First-principles data

Crystal & Space group & System & Theory & Remark & Highest phonon wavenumber at q = 0 (without LO–TO splitting) [1/cm] & lab value \\
\hline
C & - & 2D slab, uniaxial ΔL/L_0 = +1% along the in-plane direction orthogonal to a shortest lattice vector & GGA-PBE & doubtful: the k-mesh, or the interpolation on it, may be too coarse; without LO-TO splitting & 1560 & - \\
SrCd3F8 & Pm-3m, cubic & under an applied pressure of 6 GPa & GGA-PBEsol & without LO-TO splitting & 416 & - \\
PbZnTe2 & P63mc, hexagonal & - & DFT-LDA & without LO-TO splitting & 201 & - \\
cubic ScN & - & - & DFT-LDA & without LO-TO splitting & 315 & ScN (Fm-3m): highest zone-centre phonon = 340.7 cm⁻¹ (film, spectroscopic ellipsometry) \\
Sn4S5Se3 & P3m1 & - & PET-OMat-S+D3(BJ) (machine-learned potential) & without LO-TO splitting & 341 & - \\
ordered Sc0.5Al0.5N & P4/mmm, tetragonal & (110) plane strained biaxially by -0.8% & GGA-PBEsol & without LO-TO splitting & 649 & - \\
LuGaO3 & P63/mmc, hexagonal & - & PET-OMAD-S (machine-learned potential) & without LO-TO splitting & 628 & - \\
SbI3 & - & 2D slab, in-plane ε_xx = ε_yy = +0.8% & PET-OMat-S (machine-learned potential) & without LO-TO splitting & 166 & - \\
YScInN3 & P3m1, trigonal & (10-10) plane strained biaxially by +0.8% & GGA-PBEsol & without LO-TO splitting & 580 & - \\
L10 TiGa & P4/mmm, tetragonal & (001) plane strained biaxially by +1.2% & PET-MAD-S 1.6 (machine-learned potential) & without LO-TO splitting & 268 & - \\
CaMg2Sb2 & P-3m1, trigonal & (10-10) plane strained biaxially by +2.4% & GGA-PBEsol & without LO-TO splitting & 237 & - \\
ordered In0.5Al0.5P0.5Sb0.5 & P-4m2, tetragonal & -3% strain applied along the [100] axis & SevenNet-l3i5 (machine-learned potential) & without LO-TO splitting & 355 & - \\